Simulation summary

With DFT (PBEsol), we obtain for an O dopant on a H site in H2 K1 Rb1 [P4/mmm, no. 123] (5% O substitution) a lattice constant a of 3.422 Å, a c of 6.846 Å, an average of the 14 shortest interatomic distances from the doping site of 3.122 Å and a lattice volume change on a per-atom basis of -1.018 %.
Calculations on In1 Pd2 Sr2 [P-1, no. 2] with DFT (r2SCAN) yield a lattice constant a of 6.056 Å, a length of lattice vector b of 6.058 Å and a c of 8.323 Å.
With DFT (r2SCAN), we obtain for Ga substituting for Ge (site 1 of 2) in GeSi4 [Cm] (16.7% Ga) a lattice constant a of 12.87 Å, a length of lattice vector b of 3.867 Å, a c of 9.491 Å, an average of the 4 shortest interatomic distances from the doping site of 2.390 Å and a lattice volume change on a per-atom basis of 0.104 %.
With DFT (r2SCAN), we obtain for 211 MAX phase Nb2AlC a lattice constant a of 3.104 Å and a c of 13.95 Å. As measured, it has a = 3.106 Å (powder, X-ray diffraction).
With DFT (PBE), we obtain for an In dopant on a Sn site in Au1 Ni2 Sn1 [P4/mmm, no. 123] (1 in every 8 substituted) a lattice constant a of 4.135 Å, a c of 3.496 Å, an average of the 12 shortest interatomic distances from the doping site of 2.799 Å and a lattice volume change on a per-atom basis of -0.074 %.
With DFT (PBEsol), we obtain for a Pt dopant on an Ir site (site 1 of 5) in Co5 Ir5 Ru2 [P3m1, no. 156] (20% Pt substitution) a lattice constant a of 2.660 Å, a c of 24.88 Å, an average of the 12 shortest interatomic distances from the doping site of 2.644 Å and a lattice volume change on a per-atom basis of 0.925 %.
Calculations on a Ga dopant on a Ge site in C2 Ge1 Ti1 [P6_3mc, no. 186] (1 in every 8 substituted) with DFT (LDA) yield a lattice constant a of 3.239 Å, a c of 10.83 Å and a lattice volume change on a per-atom basis of 0.498 %.
Calculations on CsKAgGaF6 [F-43m] with DFT (PBE) yield a lattice constant a of 8.854 Å.